{"compound": "In1 Na1 Te2(101) surface", "space_group": "No. 140", "system": "8.1 Å thick film", "method": "PBEsol+D3(BJ)", "ionization energy [eV]": 4.83}
{"compound": "Pb4SnSe4Te", "space_group": "R3m", "system": "(11-20) surface, 6.5 Å film", "method": "DFT-PBE", "ionization energy [eV]": 4.40}
{"compound": "boron nitride", "system": "(10-10)-oriented slab, ≈9 Å thick, B → In substitution at the outermost B sites", "method": "BLYP", "ionization energy [eV]": 4.15}
{"compound": "NbVO5", "space_group": "Cm", "system": "(010) surface, 9.3 Å film", "method": "LAK", "ionization energy [eV]": 7.00}
{"compound": "Ge1 Se1 Sn1 Te1(11-20) surface", "space_group": "No. 160", "system": "8.4 Å thick film", "method": "HSE06@PBE", "ionization energy [eV]": 4.78}
{"compound": "thortveitite (scandium disilicate)", "system": "(110) slab, 15.2 Å thick film", "method": "DFT (LDA)", "ionization energy [eV]": 7.50}
{"compound": "zinc-blende cadmium selenide(110) surface", "system": "8.6 Å thick film", "method": "RPBE", "ionization energy [eV]": 5.59, "measured": "CdSe (phase not stated): ionisation energy 6.62 eV (single crystal, (110) face, 1x1 surface)"}
{"compound": "iron disulfide", "system": "(001)-oriented slab, thickness: approx. 8 Å", "method": "DFT-r2SCAN", "ionization energy [eV]": 5.13}
{"compound": "Al2CS", "space_group": "R3m", "system": "(11-20) surface, 6.8 Å film", "method": "DFT-PBEsol", "ionization energy [eV]": 4.22}
{"compound": "β-silicon nitride(0001) surface", "space_group": "No. 176", "system": "4.4 Å thick film", "method": "HSE06@PBE", "ionization energy [eV]": 6.75}
{"compound": "ordered W0.5Mo0.5O3", "space_group": "No. 26", "system": "isolated sheet, 2-layer", "method": "r2SCAN+rVV10", "remark": "doubtful", "ionization energy [eV]": 9.13}
{"compound": "rutile-type calcium bromide(001) surface", "system": "11.0 Å thick film", "method": "PBEsol+D3", "ionization energy [eV]": 6.33}
{"compound": "In2AlAs3", "space_group": "I-4m2", "system": "(100) surface, 4.2 Å film", "method": "DFT-r2SCAN", "ionization energy [eV]": 5.42}
{"compound": "Cu1 Ga1 Se1 Te1(010) surface", "space_group": "No. 9", "system": "8.3 Å thick film", "method": "RPBE", "ionization energy [eV]": 4.79}
{"compound": "ordered InP0.2As0.8(100) surface", "space_group": "No. 82", "system": "14.3 Å thick film", "method": "DFT-PBEsol", "ionization energy [eV]": 4.46}
{"compound": "Ga2Al2C3", "space_group": "R-3m", "system": "(11-20) surface, 8.4 Å film", "method": "DFT-PBE", "ionization energy [eV]": 4.77}
{"compound": "1T-hafnium disulfide", "system": "isolated sheet, 2-layer", "method": "r2SCAN+D3(BJ)", "ionization energy [eV]": 6.68}
{"compound": "brizziite (sodium antimonate)", "system": "(10-11) slab, 9.0 Å thick film", "method": "PBE0@PBE", "ionization energy [eV]": 8.04}
{"compound": "Pb3STe2", "space_group": "P-3m1", "system": "(10-10) surface, 11.7 Å film", "method": "HSE03", "ionization energy [eV]": 4.85}
{"compound": "β-gallium(II) sulfide", "system": "isolated sheet, 2-layer", "method": "HSE06@PBE", "ionization energy [eV]": 6.49, "measured": "GaS (P63/mmc): ionisation energy 6.5 eV (ultraviolet photoemission in ultrahigh vacuum)"}
{"compound": "Ga2 In1 Sb3(100) surface", "space_group": "No. 119", "system": "4.4 Å thick film", "method": "DFT-PBEsol", "ionization energy [eV]": 4.75}
{"compound": "Bi1 K1 Mg1", "system": "(100)-oriented slab, thickness ≈ 7 Å, indices referred to the ordered cell, Tl substituted for the outermost K", "method": "DFT-r2SCAN", "ionization energy [eV]": 4.56}
{"compound": "yttrium scandate(010) surface", "space_group": "No. 11", "system": "3.7 Å thick film", "method": "DFT-r2SCAN", "ionization energy [eV]": 5.49}
{"compound": "B1 strontium oxide(001) surface", "system": "7.7 Å thick film", "method": "HSE06@PBE", "ionization energy [eV]": 4.85}